Computed values

formula & space group & system & theory & remark & electron affinity [eV] & experimental value \\
\hline
Bi$_2$O$_2$S (bismuth oxysulphide) & I4/mmm, No. 139 & (101)-oriented surface, d$_{slab}$ = 10.9 Å & GGA-PBEsol & - & 3.15 & - \\
zinc-blende cadmium monoxide(110) surface & - & d$_{slab}$ = 7.2 Å & GGA-PBEsol & - & 5.17 & - \\
CdSb & Pbca & (001) surface, 17.1 Å film & r²SCAN & - & 3.90 & - \\
BaNCSCl(010) surface & P2$_1$/m, No. 11 & d$_{slab}$ = 4.6 Å & HSE06@PBE & - & 1.81 & - \\
Mg$_4$PBr$_5$(10-10) surface & P-62m, No. 189 & d$_{slab}$ = 6.8 Å & GGA-PBE & - & 3.30 & - \\
Ge$_2$NBr & - & 2D slab & HSEsol & - & 4.19 & - \\
BiSc$_3$Se$_2$S$_4$ & - & 2D slab & revTPSS & doubtful & 4.97 & - \\
GeCrTe$_3$ & - & substitutional vanadium impurity at the chromium site in a sheet, site fraction 1/6 & GGA-PBE & - & 4.96 & - \\
2H-cadmium diiodide & P-3m1, No. 164 & 2D slab, 3 ML & HSE06@PBE & - & 3.64 & - \\
BiGaO$_3$(001) surface & C2/m, No. 12 & d$_{slab}$ = 20.7 Å & HSE06@PBE & - & 2.96 & - \\
GaAlN$_2$(11-20) surface & R3m, No. 160 & d$_{slab}$ = 7.9 Å & GGA-PBE & - & 3.79 & - \\
Sc$_2$InGaO$_6$(10-10) surface & P-3m1, No. 164 & d$_{slab}$ = 11.7 Å & GGA-PBEsol & - & 3.40 & - \\
SnS (stannous sulfide) & Pnma, No. 62 & (010)-oriented surface, d$_{slab}$ = 8.0 Å & PBE0@PBE & - & 3.52 & SnS (Pnma): electron affinity 3.65 eV (single crystal, 300 K, XPS and IPES) \\
SnO$_2$ (tin(IV) oxide) & P4$_2$/nmc, No. 137 & (100)-oriented surface, d$_{slab}$ = 10.8 Å & GGA-PBE & - & 6.30 & SnO2 (P42/mnm): electron affinity 4.5 eV \\
InAlPSb(11-20) surface & R3m, No. 160 & d$_{slab}$ = 4.2 Å & GGA-PBE & - & 3.63 & - \\
AlIn$_5$As$_6$(010) surface & Cm, No. 8 & d$_{slab}$ = 19.1 Å & RPBE & - & 4.09 & - \\
Pb2SSe & Pmn21 & (100) surface, 8.6 Å film & GGA-PBE & - & 3.42 & - \\
orthorhombic zinc silicon nitride(100) surface & Pna2$_1$, No. 33 & d$_{slab}$ = 13.1 Å & GGA-PBEsol & - & 3.52 & - \\
ScAlN$_2$(11-20) surface & P3m1, No. 156 & d$_{slab}$ = 8.3 Å & GGA-PBE & - & 2.16 & - \\
tetragonal strontium titanium trioxide(100) surface & - & d$_{slab}$ = 5.5 Å & rev-vdW-DF2 & - & 2.53 & SrTiO3 (perovskite, Pm-3m): electron affinity 4.1 eV (single crystal) \\
Cd$_3$ZnO$_4$(010) surface & C2/m, No. 12 & d$_{slab}$ = 6.6 Å & GGA-PBE & - & 4.95 & - \\
tolbachite (copper dichloride) & - & 2D slab, layer count 1 & PBE0 & - & 5.10 & - \\
Sn$_3$S$_5$Se & R3, No. 146 & 2D slab, 3 ML & GGA-PBE & doubtful & 5.42 & - \\
SnGe$_2$STe$_2$(010) surface & Cm, No. 8 & d$_{slab}$ = 8.4 Å & DFT-LDA & - & 4.19 & - \\
Ge (germanium) & - & (111)-oriented surface, H-terminated 16.6 Å slab & HSEsol & - & 4.04 & - \\
B$_4$N$_3$P & R-3m, No. 166 & 2D slab, 5 ML & r²SCAN & doubtful & 2.95 & - \\
AlTaO$_4$ (aluminum orthotantalate) & - & thin film exposing the (001) face, approximately 10 Å thick & optB88-vdW & - & 3.99 & - \\
Sn$_2$S$_3$Se & Cm, No. 8 & 2D slab, 2 ML & r2SCAN+D3(BJ) & doubtful & 5.10 & - \\
wurtzite aluminum monophosphide(10-10) surface & P6$_3$mc, No. 186 & d$_{slab}$ = 16.7 Å & PBE+D3 & - & 3.89 & - \\
Sn2Ge2Se3Te & Pm & sheet, 2 layers & PBE0@PBE & doubtful & 3.36 & - \\
ScBiSb$_2$Se$_3$Te$_3$ & Pm, No. 6 & 2D slab, 2 ML & HSE & doubtful & 5.10 & - \\
Mg$_2$Si (dimagnesium silicide) & Fm-3m, No. 225 & (110)-oriented surface, d$_{slab}$ = 4.5 Å & WC & - & 3.22 & - \\